Computed values

Task: estimate the DFT-HSE06 result for Sc2MgS4 (space group Fd-3m).
Answer: calculated E_gap 2.6 eV
Measurements on it find a band gap of 3.0 eV (powder, 300 K, optical).

Q: What does DFT-r2SCAN give for Fe17Gd2C3 (space group R-3m)?
A: The calculated E_gap is 0.0 eV.

Q: What does DFT-HSE06 give for Pd3Cs2S4 (space group Fmmm)?
A: The calculated E_gap is 2.4 eV.

Task: estimate the DFT-r2SCAN result for Zr8O3N2 (space group C2/m).
Answer: calculated E_gap 0.0 eV